Simulation summary

L21 InMnNi2, (110) surface, t_film = 6.4 Å by DFT-LDA => work function Φ 4.61 eV
C54 TiGe2 (Fddd), (100) surface, 5.0 Å film by GGA-PBE => work function Φ 3.94 eV
MoTe2 (P21/m), sheet, 1 layer by PBE+D3(BJ) => work function Φ 4.43 eV; vs experiment: MoTe2 (1T' (monoclinic), P21/m): work function 4.5 eV (film, UPS)
Ni3Fe (I4/mmm), (100) surface, 5.2 Å film by PW91 => work function Φ 4.52 eV
PdPtSi2 (No. 31), (100) surface, t_film = 7.1 Å by GGA-PBEsol => work function Φ 4.89 eV
MoGe (P213), (001) surface, 5.0 Å film by GGA-PBE (remark: doubtful) => work function Φ 4.52 eV
Ti (titanium), thin film exposing the (0001) face, ≈14 Å thick, Ti → Co substitution at the outermost Ti sites by GGA-PBE => work function Φ 4.11 eV
ZrTiSe2Te2 (Pm), sheet, 1 layer by DFT-LDA (remark: doubtful) => work function Φ 5.10 eV
PdTiSi2 (No. 11), (010) surface, t_film = 3.5 Å by GGA-PBE => work function Φ 4.32 eV
ZnCuS2 (No. 156), (11-20) surface, t_film = 5.5 Å by GGA-PBE => work function Φ 5.88 eV
half-Heusler SnAuSc (No. 216), (110) surface, t_film = 11.3 Å by LAK => work function Φ 4.19 eV
HfRh3 (Pm-3m), (111) surface, 4.5 Å film by AM05 => work function Φ 4.33 eV
orthorhombic SnAg3, (100) surface, t_film = 9.8 Å by GGA-PBE => work function Φ 4.38 eV
AgCuSn, (001) film, about 13 Å thick by PBEsol+D3(BJ) => work function Φ 4.45 eV
IrRu (No. 166), (11-20) surface, t_film = 4.0 Å by GGA-PBEsol => work function Φ 4.76 eV
Fe2LaAsN (No. 63), (100) surface, t_film = 3.8 Å by GGA-PBEsol (remark: doubtful) => work function Φ 3.53 eV